Simulation summary

GGA-PBEsol predicts that SrCu2O3 (Cmmm) (at 1.5 GPa) has a volume per atom of 12.8 A^3/atom.
SevenNet-0 (machine-learned potential) gives Mn3CuZn4 (Im-3m) a volume per atom of 13.7 A^3/atom.
GGA-PBEsol gives Ca3PbF8 (Cmmm) (ε_biax = -3% in the (001) plane) a volume per atom of 13.9 A^3/atom.
CHGNet 0.3.0 (machine-learned potential) gives ScAl3O6 (Cm) (ε_biax = +1.2% in the (100) plane) a volume per atom of 10.7 A^3/atom.
GGA-PBE predicts that ordered SnS1.75Se0.25 (R3m) has a volume per atom of 24.9 A^3/atom.
PBEsol+D3 gives CdSnO2 (P4mm) (at 1 GPa) a volume per atom of 15.7 A^3/atom.
MACE-MPA-0 (machine-learned potential) predicts that In3PSb2 (I-4m2) has a volume per atom of 32.6 A^3/atom.
Experiment gives SrGe2 (P-3m1) a volume of 25.11 Å³/atom (diffraction). GGA-PBEsol gives SrGe2 (P-3m1) a volume per atom of 25.1 A^3/atom.
GGA-PBEsol gives SnSiC2 (P63mc) (P3m1 order with 50% unlike pairs) a volume per atom of 13.0 A^3/atom.
PET-MAD-S 1.6 (machine-learned potential) gives Ni4SiGe3 (Pm) (+1% biaxial strain in the (001) plane) a volume per atom of 13.1 A^3/atom.
GGA-PBEsol predicts that Lu2Ge2O5 (P-3m1) has a volume per atom of 14.7 A^3/atom.
DFT-LDA gives SnAg2In (Fm-3m) (at 12 GPa) a volume per atom of 18.1 A^3/atom.
DFT-LDA gives GaAl2P3 (P3m1) a volume per atom of 19.9 A^3/atom.
DFT-LDA gives ordered KCl0.5I0.5 (Amm2) a volume per atom of 32.2 A^3/atom.
GGA-PBE predicts that Hf3N2O3 (Cmcm) (at 2 GPa) has a volume per atom of 13.9 A^3/atom.
Experiment gives unstrained AuBr (P42/ncm) a volume of 28.02 Å³/atom (diffraction). SevenNet-0+D3(BJ) (machine-learned potential) gives AuBr (P42/ncm) (ε_biax = -1.6% in the (001) plane) a volume per atom of 26.8 A^3/atom.
GGA-PBE gives NaLaW2O8 (I-4) a volume per atom of 14.4 A^3/atom.
GGA-PBE predicts that ZnCd2Se2Te (P3m1) has a volume per atom of 29.7 A^3/atom.
EAM (force field) predicts that Cu3Al (P63/mmc) has a volume per atom of 11.6 A^3/atom.
In the lab, GeO2 (P42/mnm) at ambient pressure shows a volume of 9.20 Å³/atom (diffraction). r2SCAN+D3(BJ)-ATM predicts that rutile GeO2 (P42/mnm) (at 5 GPa) has a volume per atom of 9.1 A^3/atom.
r²SCAN gives ordered TiSi0.75Ge0.25 (P2/m) a volume per atom of 14.8 A^3/atom.
MACE-MPA-0 (machine-learned potential) predicts that Ti2AgZn (P4/mmm) has a volume per atom of 16.5 A^3/atom.
WC predicts that MoPt (P-6m2) (ε_biax = -2% in the (0001) plane) has a volume per atom of 14.7 A^3/atom.
GGA-PBE predicts that Fe3PtNi2 (C2/m) (ε_biax = +2% in the (001) plane) has a volume per atom of 12.5 A^3/atom.